| formula | space group | system | method | calculated bandgap [eV] | experiment |
|---|---|---|---|---|---|
| LaAuO | R-3m | (11-20) surface, 4.1 Å film | HSE06 | 1.72 | - |
| TaBSe | #166 | 2D sheet, N = 2 layers | HSE06+D3(BJ) | 0.00 | - |
| Ag6CdHg2Sn3S6Se6 | P1 | - | WC | 0.00 | - |
| Sn2GeTe4 | C2/m | - | r2SCAN | 0.00 | - |
| (100)-oriented Cs₂PdHgCl₆ surface | #139 | 14.8 Å slab | r2SCAN | 1.26 | - |
| (010)-oriented ordered LiTe₀.₅S₁.₅ surface | #14 | 17.0 Å slab | HSE06 | 1.36 | bulk LiTe0.5S1.5 (P21/c): optical gap 1.95 eV (at an unstated temperature, from the optical absorption spectrum) |
| (100)-oriented Ni₆SiS₂ surface | #107 | 5.2 Å slab | HSE06 | 0.00 | - |
| (110)-oriented CaV₃O₈ surface | #12 | 4.7 Å slab | HSE06 | 2.93 | - |
| FrAgF5 | C2/m | - | HSE06 | 0.00 | - |
| Ti₃Ta₂NbGe₄ | #38 | - | PBEsol | 0.00 | - |
| (001)-oriented YAgSSe surface | #4 | 13.0 Å slab | N12-SX | 2.50 | - |
| Ti5ZnSb2 | I4/mcm | (101) surface, 4.6 Å film | HSE06 | 0.00 | - |
| Au₄AgSn | - | thin film exposing the (010) face, ~13 Å thick, indexed on the ordered crystal's axes, outermost Au replaced by Co | HSE06 | 0.00 | - |
| Ca₂BiPO₆ | #36 | - | r2SCAN+D4 | 3.99 | - |
| Sc2ZrAl6 | P6/mmm | (10-10) surface, 6.6 Å film | PBEsol | 0.00 | - |
| (110)-oriented NiCuAl₂ surface | #225 | 6.2 Å slab | HISS | 0.00 | - |
| (100)-oriented K₂TiF₅ surface | #71 | 6.0 Å slab | PBEsol+DMFT | 0.00 | - |
| Pd4Cu5 | I4/mmm | - | HISS | 0.00 | - |
| MgAuAg₃ | #63 | - | r2SCAN | 0.00 | - |
| (110)-oriented LiNi₂Si surface | #225 | 7.7 Å slab | r2SCAN | 0.00 | - |
| (112̄0)-oriented ordered In₀.₂Ga₀.₈P surface | #160 | 3.9 Å slab | HSE06 | 2.60 | - |
| (100)-oriented CaPSe₃ surface | #14 | 11.3 Å slab | HSE06 | 2.97 | - |
| Al2CO | I-42d | - | HSE06 | 2.85 | - |
| (110)-oriented thortveitite-type Sc₂Ge₂O₇ surface | - | 10.3 Å slab | r2SCAN+D3(BJ)-ATM | 4.82 | - |
| (100)-oriented FeIr₂Pt surface | #119 | 5.7 Å slab | BLYP | 0.00 | - |
| FePd₂Au | #123 | - | HSE12s | 0.00 | - |
| (100)-oriented ordered PdSe₀.₅S₁.₅ surface | #4 | 11.5 Å slab | HSE06 | 1.39 | - |
| CaCuSb | #194 | - | r2SCAN | 0.00 | - |
| Ag₂AlInSe₄ | #5 | - | r2SCANh | 1.65 | - |
| Sr₂FeO₃Br | #129 | - | PBEsol+DMFT | 3.01 | - |
| Au₃TaSe₂S₂ | #35 | - | rSCAN | 0.60 | - |
| ordered AlP₀.₅As₀.₅ | #31 | - | PBEsol | 1.53 | - |